formula	space group	method	remark	result	expt.
RbH2PO4	I-42d	B3LYP	-	lattice parameter a 7.690 Å; c 7.403 Å	a = 7.608, c = 7.298 Å (H2_2)
rock-salt rubidium chloride	Fm-3m	vdW-DF-cx	-	lattice parameter a 6.589 Å	a = 6.58 Å (rock-salt, 298 K)
Mg-Cu compound Mg2Cu	Fddd	B3LYP	-	lattice parameter a 5.299 Å; unit-cell parameter b 9.135 Å; c 18.313 Å	a = 5.29, c = 18.33 Å (on the paper's own axes)
Heusler Ni2VSn	Fm-3m	BLYP	-	lattice parameter a 6.161 Å	a = 6.035 Å (diffraction)
B20 FeGe	P213	r2SCAN+D3	-	lattice parameter a 4.653 Å	a = 4.701 Å (cubic B20, 290 K)
chrysoberyl (beryllium aluminum oxide)	-	r2SCAN	-	lattice parameter a 9.399 Å; unit-cell parameter b 5.470 Å	a = 9.402, b = 5.475, c = 4.426 Å (diffraction, on the paper's own axes)
Pt-Al compound Pt2Al3	P-3m1	r2SCAN+D4	-	lattice parameter a 4.199 Å; c 5.176 Å	a = 4.208, c = 5.172 Å (Ni2Al3 type)
Bi7O5F11	C2	BLYP	-	lattice parameter a 13.755 Å; unit-cell parameter b 5.800 Å; c 9.456 Å; lattice parameter β 96.30 deg	a = 13.524, b = 5.529, c = 9.189 Å (293 K, powder X-ray diffraction, on the paper's own axes)
chromium carbide (Cr23C6)	Fm-3m	LAK	-	lattice parameter a 11.088 Å	a = 10.66 Å (face-centred cubic)
rhodium silicide	P21/c	optB86b-vdW	-	lattice parameter a 4.596 Å; unit-cell parameter b 4.586 Å; c 5.590 Å; lattice parameter β 115.39 deg	a = 4.588, b = 4.568, c = 5.535 Å (on the paper's own axes)
iridium germanide (IrGe)	Pnma	revPBE	-	lattice parameter a 5.624 Å; unit-cell parameter b 3.624 Å; c 6.362 Å	a = 5.6, b = 3.494, c = 6.287 Å (295 K, powder X-ray diffraction, on the paper's own axes)
gallium tin sulfide (Ga4SnS7)	Pc	PBE	-	lattice parameter a 7.385 Å; unit-cell parameter b 6.507 Å; lattice parameter β 106.06 deg	a = 7.269, b = 6.361, c = 12.408 Å (293 K, X-ray diffraction, on the paper's own axes)
vacancy-ordered double perovskite cesium hexaiodotellurate	-	B3LYP	-	lattice parameter a 12.393 Å	a = 11.72 Å (cubic)
zirconium trichloride	P63/mcm	PBEsol	-	lattice parameter a 6.724 Å; c 6.003 Å	a = 6.38 Å (β-TiCl3 type, X-ray diffraction)
Tl3AsS4	Pnma	r2SCAN	-	lattice parameter a 9.053 Å; unit-cell parameter b 10.973 Å; c 9.205 Å	a = 8.894, b = 10.855, c = 9.079 Å (diffraction, on the paper's own axes)
orthorhombic terbium manganite	-	HSE06	-	lattice parameter a 5.881 Å; unit-cell parameter b 7.332 Å; c 5.281 Å	a = 5.302, b = 5.856, c = 7.4 Å (orthorhombic distorted perovskite, 300 K, Pbnm setting, powder neutron diffraction, on the paper's own axes)
Cr2SiO4	Fddd	r2SCANh	-	lattice parameter a 5.674 Å; unit-cell parameter b 9.669 Å; c 11.128 Å	a = 5.7, b = 9.585, c = 11.165 Å (diffraction, on the paper's own axes)
full-Heusler Co2TiSn	-	PBE	-	lattice parameter a 6.091 Å	a = 6.073 Å (L2_1)
thallium silver selenide (TlAgSe2)	P-31m	HSE06+D3	-	lattice parameter a 10.027 Å; c 7.307 Å	a = 9.7, c = 8.25 Å (298 K)
lead copper oxide (PbCu2O2)	C2/c	SCAN	-	lattice parameter a 8.106 Å; unit-cell parameter b 8.287 Å; c 6.027 Å; lattice parameter β 132.65 deg	a = 8.223, b = 8.289, c = 6.015 Å (diffraction, on the paper's own axes)
Nd-Pt compound NdPt2	Fd-3m	vdW-DF3-opt2	-	lattice parameter a 7.748 Å	a = 7.694 Å (diffraction)
TbScO3	Pnma	HSE06	-	lattice parameter a 5.712 Å; unit-cell parameter b 7.920 Å; c 5.433 Å	a = 5.729, b = 7.917, c = 5.465 Å (diffraction, on the paper's own axes)
Zn3P2S8	P-4n2	rev-vdW-DF2	-	lattice parameter a 7.758 Å; c 9.155 Å	a = 7.823, c = 9.053 Å (diffraction)
rock-salt zirconium mononitride	-	BEEF-vdW	-	lattice parameter a 4.603 Å	a = 4.57 Å
hexagonal Mn5Si3	-	RPBE	-	lattice parameter a 6.966 Å; c 4.842 Å	a = 6.898, c = 4.802 Å (hexagonal D8_8)
beta-iron monoboride	Pnma	PBE+D3	-	lattice parameter a 5.352 Å; unit-cell parameter b 2.926 Å; c 3.964 Å	a = 5.51, b = 2.95, c = 4.06 Å (powder, room-temperature XRD, on the paper's own axes)
perovskite KMgF3	Pm-3m	r2SCAN-L	-	lattice parameter a 3.978 Å	a = 4 Å (perovskite)
omeiite (OsAs2)	Pnnm	LDA	-	lattice parameter a 5.389 Å; unit-cell parameter b 6.151 Å; c 2.992 Å	a = 5.412, b = 6.19, c = 3.013 Å (on the paper's own axes)
CdI2-type magnesium iodide	P-3m1	RPBE	it relaxed far from the starting structure	lattice parameter a 4.283 Å; c 8.664 Å	a = 4.14, c = 6.9 Å (CdI2 type)
Ce-Co-In compound CeCoIn5	P4/mmm	vdW-DF-cx	-	lattice parameter a 4.566 Å; c 7.453 Å	a = 4.613, c = 7.551 Å (time-of-flight neutron powder diffraction)
Fe2Ge3	P-4c2	r2SCAN+rVV10	-	lattice parameter a 5.547 Å; c 8.983 Å	a = 5.599, c = 8.953 Å (single crystal, 298 K, single-crystal X-ray diffraction)
SrZrO3	Pnma	MS2	-	lattice parameter a 5.836 Å; unit-cell parameter b 8.201 Å; c 5.785 Å	a = 4.088 Å (on the paper's own axes)